{"formula": "orthorhombic PuCo₂Si₂", "sg": "Fmmm", "case": "+0.75% axial strain in the [100] direction", "xc": "DFT (PBEsol)", "net spin moment [Bohr magnetons per atom]": 0.00}
{"formula": "monoclinic ordered Mg₀.₂₅Cd₀.₅Hg₀.₂₅S₀.₂₅Te₀.₇₅", "sg": "Pm", "xc": "DFT (r2SCAN)", "volume [Å3/atom]": 32.3}
{"formula": "ZrTi2SeS5", "sg": "Cm", "xc": "rev-vdW-DF2", "volume [Å3/atom]": 20.5}
{"formula": "Au6Al", "sg": "R-3", "case": "at 20 GPa", "xc": "optB86b-vdW", "volume [Å3/atom]": 15.6}
{"formula": "monoclinic ordered Mg₀.₅Cd₀.₅Se₀.₇₅Te₀.₂₅", "sg": "C2", "xc": "PET-MAD-S 1.6+D3(BJ) (machine-learned potential)", "remark": "without LO-TO splitting", "maximum zone-center phonon frequency (no LO-TO splitting) [cm^-1]": 294}
{"formula": "tetragonal Ta₂CrCo", "sg": "P4/mmm", "xc": "HISS", "density of states N(E) averaged over approximately EF ± 0.2 eV [states/eV per atom]": 0.456, "⟨vF⟩ [10⁵ m/s]": 4.540}
{"formula": "triclinic C₂₄H₁₂Cl₄N₄O₂S₈", "sg": "P1̄", "xc": "rVV10", "volume [Å3/atom]": 12.7, "lab value": "volume = 13.26 Å³/atom (293 K, diffraction)"}
{"formula": "tetragonal Ti₂GeAs₃", "sg": "P4̄m2", "xc": "PET-MAD-S 1.6 (machine-learned potential)", "min. optical phonon freq. at Γ (imag. as negative) [cm^-1]": 99.67}
{"formula": "rhombohedral ordered Ga₀.₆₂₅Al₀.₃₇₅As", "sg": "R3m", "xc": "DFT (r2SCAN)", "effective mass of electrons [m0]": 0.08}
{"formula": "tetragonal Pb₂ZrSnO₆", "sg": "P4/mmm", "xc": "GW (G0W0@HSE06)", "calculated Eg [eV]": 3.38}
{"formula": "tetragonal Sr₂HFBr₂", "sg": "P4̄m2", "case": "at the lattice parameters of Ba₂HFBr₂", "xc": "MS2", "effective mass of electrons [m0]": 0.54}
{"formula": "fcc titanium", "xc": "DFT (PBEsol)", "density of states N(E) averaged over approximately EF ± 0.2 eV [states/eV per atom]": 1.639, "⟨vF⟩ [10⁵ m/s]": 3.584, "Voigt–Reuss–Hill shear modulus [GPa]": 38.31, "polycrystalline Young's modulus (Hill) [GPa]": 103.4, "elastic constant C11 [GPa]": 140.8, "elastic constant C12 [GPa]": 102.0, "lab value": "Ti (P63/mmc): shear modulus = 43.8 GPa (293 K), Young's modulus = 110 GPa (approximate)"}
{"formula": "orthorhombic Cu₃AsS₃Se", "sg": "Amm2", "xc": "PET-OMat-S (machine-learned potential)", "Voigt–Reuss–Hill shear modulus [GPa]": 27.66, "polycrystalline Young's modulus (Hill) [GPa]": 73.37, "highest Γ-point phonon frequency of the simulation cell [cm^-1]": 307.9, "energy relative to the ordered Cm structure [meV/atom]": 1.032, "Poisson's ratio from the Hill-averaged bulk and shear moduli": 0.326, "vL (polycrystal) [km s⁻¹]": 4.775}
{"formula": "monoclinic La₄IrO₇", "sg": "C2/m", "xc": "DFT (r2SCAN)", "formation energy per atom [eV/atom]": -3.21}
{"formula": "tetragonal Sr₂ZrPt₃Sb₄", "sg": "P4̄m2", "xc": "DFT (LDA)", "volume [Å3/atom]": 23.6}
{"formula": "Pt3Rh2CuAl6", "sg": "Cmmm", "xc": "AM05", "density of states N(E) averaged over approximately EF ± 0.4 eV [states/eV per atom]": 0.313}
{"formula": "TiTaIrRu5", "sg": "Pmm2", "xc": "PET-OMat-S (machine-learned potential)", "remark": "without LO-TO splitting", "maximum zone-center phonon frequency (no LO-TO splitting) [cm^-1]": 217}
{"formula": "orthorhombic Ta₇Cr", "sg": "Pmmm", "xc": "DFT (r2SCAN)", "D_calc [g/cm³]": 15.84, "mean NN distance [Å]": 2.749, "unit-cell parameter a [Å]": 3.251, "cell length b [Å]": 4.647, "lattice parameter c [Å]": 9.152, "avg. NN distance at the Cr site (8 neighbors) [Å]": 2.741}
{"formula": "cubic AuSnSb", "sg": "P2₁3", "case": "+3% (001) biaxial strain", "xc": "hybrid DFT (HSE06)", "calculated Eg [eV]": 0.00}
{"formula": "NaLi2CrO4", "sg": "I-42m", "case": "at 5 GPa", "xc": "DFT (PBEsol)", "calculated Eg [eV]": 0.00}
{"formula": "hexagonal Pd₂Ge", "sg": "P6₃/mmc", "xc": "DFT (r2SCAN)", "D_calc [g/cm³]": 10.56, "mean NN distance [Å]": 2.591, "unit-cell parameter a [Å]": 4.277, "lattice parameter c [Å]": 5.670, "first-shell ⟨d⟩ at the Pd site [Å]": 2.800, "lab value": "Pd2Ge (Fe2P type, P-62m): density = 10.69 g/cm³ (X-ray density)"}
{"formula": "tetragonal Co₃AgCu₃", "sg": "I4mm", "xc": "v2-sregTM", "net spin moment [Bohr magnetons per atom]": 0.73}
{"formula": "trigonal Ba₃CoV₂O₉", "sg": "P3̄m1", "xc": "DFT (r2SCAN)", "formation energy per atom [eV/atom]": -2.77}
{"formula": "tetragonal Sr₂RhCoSi₂", "sg": "P4̄m2", "case": "+3.6% biaxial strain parallel to (001), zero out-of-plane strain", "xc": "TM", "calculated Eg [eV]": 0.00}
{"formula": "87R-silicon carbide", "case": "+2.4% (112̄0) biaxial strain", "xc": "hybrid DFT (HSE06)", "unit-cell parameter a [Å]": 3.124, "lattice parameter c [Å]": 223.9, "D_calc [g/cm³]": 3.109, "mean NN distance [Å]": 1.897, "shortest C nearest-neighbour distance [Å]": 1.896, "longest C–neighbour distance in the first coordination sphere [Å]": 1.930, "lab value": "unstrained SiC (6H, P63mc): density = 3.21 g/cm³; unstrained SiC (75R, R3m): a = 3.073, c = 188.5 Å"}
{"formula": "trigonal Pb₃S₂Te", "sg": "P3̄m1", "case": "P3m1-ordered, unlike-pair fraction 17%", "xc": "hybrid DFT (HSE06)", "D_calc [g/cm³]": 7.758, "mean NN distance [Å]": 3.055, "unit-cell parameter a [Å]": 4.344, "lattice parameter c [Å]": 21.30}
{"formula": "tetragonal MgCoNi₂B", "sg": "P4/mmm", "xc": "r2SCAN+SOC", "calculated Eg [eV]": 0.00}
{"formula": "Zn2SSe", "sg": "R3m", "case": "at 1.5 GPa", "xc": "DFT (r2SCAN)", "hole conductivity effective mass (directional harmonic mean) [m0]": 0.335}
{"formula": "monoclinic MnAu₃Al", "sg": "P2₁/m", "xc": "SevenNet-0 (machine-learned potential)", "bulk modulus B [GPa]": 123}
{"formula": "triclinic FeCo₃Pd", "sg": "P1̄", "case": "P1̄-ordered, unlike-pair fraction 75%", "xc": "DFT (r2SCAN)", "net spin moment [Bohr magnetons per atom]": 1.74}
{"formula": "orthorhombic Ag₂PdO₂", "sg": "Immm", "case": "-2% (010) biaxial strain", "xc": "DFT (LDA)", "energy relative to the unstrained structure [meV/atom]": 7.209, "mean in-plane stress σ∥ (positive = tensile) [GPa]": -4.801}
{"formula": "tetragonal LiNi₂Al", "sg": "P4/mmm", "xc": "r2SCAN+rVV10", "volume [Å3/atom]": 11.1}